First-principles data

| compound | symmetry | system | method | remark | result | measured |
|---|---|---|---|---|---|---|
| tetragonal PbCdZn₂Se₄ | I4̄ | (100) facet, 9.2 Å film | vdW-DF2 | - | electron affinity 3.98 eV | - |
| tetragonal Pd₁₂AgSn₃ | P4/mmm | neutral silver on the tin site (site 1 of 2), 32-atom cell | HSE06 | - | density of states within about 0.4 eV of the Fermi level 0.517 states/eV per atom | - |
| hexagonal Zr₆FeSn₂ | P6̄2m | - | PBEsol+DMFT | - | largest lasting moment of a d shell in the paramagnet 0.296 μB; largest instantaneous moment of a d shell 1.791 μB; mass enhancement of the quasiparticles 1.064 | - |
| cubic CuBC₄N₄ | P4̄3m | - | PBEsol | - | lattice constant a 5.370 Å | a = 5.431 Å (X-ray diffraction) |
| trigonal CuRhF₆ | P3̄1c | neutral missing copper atom, 48-atom cell | HSE06 | doubtful: the cells may be in different spin or electronic states, so their differences needn't come from the stated change | computed widest gap near the Fermi level 0.815 eV; computed gap between filled and empty levels 0.815 eV; largest spin moment on one atom 1.164 μB | - |
| cubic ZrS₂ | Fd3̄m | - | r2SCANh | - | computed band gap 1.30 eV | ZrS2 (P-3m1): band gap 1.82 eV |
| monoclinic TaW₂MoS₈ | Cm | - | rVV10 | doubtful: it relaxed to a cell whose proportions differ from the given one's by over 8% | density of states within about 0.4 eV of the Fermi level 0.276 states/eV per atom | - |
| orthorhombic CsNa₂H₃ | Immm | (100) facet, 8.2 Å film | LDA | - | ionization energy 3.63 eV | - |